DFT results

## otavite (CdCO3) (space group R-3c)
DFT-r2SCAN results
K0: 106 GPa
experiment: bulk modulus 97 GPa (calcite structure, powder, 300 K, high-pressure energy-dispersive XRD)

## InWO4 (space group P-3m1)
DFT-r2SCAN results
K0: 38 GPa

## CdI2-type hafnium disulfide
r²SCAN+D4 results
K0: 34 GPa
experiment: bulk modulus 31.9 GPa

## Li4Rh8SbTe3 (space group Pm-3m)
r²SCAN+rVV10 results
K0: 158 GPa

## B2 RuAl (space group Pm-3m)
DFT-r2SCAN results
K0: 222 GPa
experiment: bulk modulus 208 GPa (polycrystal, experimental column of Table 8)

## BiTa3O9 (space group P21/m)
r²SCAN+rVV10 results
K0: 136 GPa

## Sr23CuNb4O32 (space group Cm)
DFT-r2SCAN results
K0: 89 GPa

## Mn2FePb3 (space group Cmmm)
DFT-r2SCAN results
K0: 55 GPa

## Tl2Ir2O7 (space group Fd-3m)
DFT-r2SCAN results
K0: 188 GPa

## Ca24Co5GaO36 (space group P-3)
r²SCAN+U results
K0: 123 GPa

## TmNiIr (space group Imma)
DFT-r2SCAN results
K0: 182 GPa

## CuAg (space group P4/mmm)
DFT-r2SCAN results
K0: 127 GPa

## MgZn3O4 (space group Cm)
DFT-r2SCAN results
K0: 143 GPa

## BaLa2MgO5 (space group I4/mcm)
r²SCAN+rVV10 results
K0: 118 GPa

## Ti16Fe15As (space group Fm-3m)
DFT-r2SCAN results
K0: 90 GPa

## Zr4SnC2 (space group Cmcm)
DFT-r2SCAN results
K0: 156 GPa

## Chevrel-phase Mo3Te4
DFT-PBEsol results
K0: 43 GPa

## InSiSe3 (space group P-31m)
DFT-r2SCAN results
K0: 23 GPa

## ZrCoSi (space group Imm2)
DFT-r2SCAN results
K0: 161 GPa

## Ca6Pt5 (space group Immm)
DFT-r2SCAN results
K0: 64 GPa

## lithium iron(III) oxide (LiFeO2) (space group P4_12_12)
r²SCAN+U results
K0: 85 GPa
experiment: LiFeO2 (disordered rock salt, Fm-3m): bulk modulus 152.8 GPa (300 K, synchrotron powder XRD)

## Sr2VN3 (space group C2/c)
r²SCAN+rVV10 results
K0: 88 GPa

## BeGa2Te4 (space group I-4)
r²SCAN+rVV10 results
K0: 41 GPa

## ThCr2Si2C (space group P4/mmm)
DFT (LDA) results
K0: 209 GPa